| formula | space group | observed | functional | atomic volume [A^3/atom] |
|---|---|---|---|---|
| hexagonal Cu9 Gd2 Mn3 P7 | P-6 | volume 14.43 Å³/atom (173 K, diffraction) | r2SCAN meta-GGA | 14.2 |
| monoclinic Cl6 Gd1 In1 | C2 | - | r²SCAN+rVV10 | 28.4 |
| tetragonal Fr2 O5 Pu1 | P4/mmm | - | r²SCAN+U | 25.3 |
| orthorhombic Cu11 La3 | Immm | - | r2SCAN meta-GGA | 16.8 |
| orthorhombic In3 Ir1 La1 Mg1 | Pmma | - | r2SCAN meta-GGA | 23.0 |
| monoclinic Fe2(C2O4)(HPO4)2·4H2O | P2_1/c | volume 9.59 Å³/atom (120 K, diffraction) | r²SCAN+U+rVV10 | 9.3 |
| triclinic Ba2 S1 Se3 | P1 | - | r²SCAN+rVV10 | 32.1 |
| tetragonal Pd6 Sn1 Te1 | P4/mmm | - | r2SCAN meta-GGA | 16.4 |